First-principles data

According to r²SCAN, Al4In2NP5 (space group Cm, No. 8) has a cell length a of 20.09 angstrom, a cell parameter along the b axis of 3.827 angstrom, a c lattice constant of 6.660 angstrom, a density of 3.475 g/cm3, a mean distance to the closest neighbouring atom of 2.253 angstrom and an angle β between the conventional lattice vectors a and c of 109.1 °.
According to Stillinger-Weber (force field), wurtzite CdTe (-1% (0001) biaxial strain) (remark: without LO-TO splitting) has a highest Γ-point phonon frequency of 207 cm⁻¹. Experimentally, unstrained CdTe (F-43m) has a highest zone-centre phonon of 141 cm⁻¹ (Raman scattering).
According to GGA-PBEsol, Ge4S5TeSe2 (space group Cm) has a ΔEf of -0.19 eV per atom.
At the LDA level, SnSi7 (space group Pm, No. 6) (+1.5% (100) biaxial strain) shows an E(ε) − E(0) of 6.137 meV/atom and an average in-plane stress (tensile positive) of 3.039 GPa.
According to MACE-MPA-0 (machine-learned potential), Sn2GeSiO8 (space group Cmmm, No. 65) (under uniaxial strain of +1.2% in the [001] direction) has a cell volume per atom of 10.7 Å³ per atom.
At the LDA level, TiSi5C6 (space group P3m1, No. 156) (remark: doubtful: it includes the strain energy of another functional's geometry) shows a ΔEf of -0.22 eV per atom.
At the r²SCAN level, LuGe2TaO6 (space group Fm-3m, No. 225) (remark: doubtful) shows a hole eff. mass (directional harmonic avg.) of 1.624 m_0.
According to GGA-PBEsol, AgLi4F5 (space group C2/m, No. 12) (-1.5% (001) biaxial strain) has a computed band-gap energy of 2.69 eV.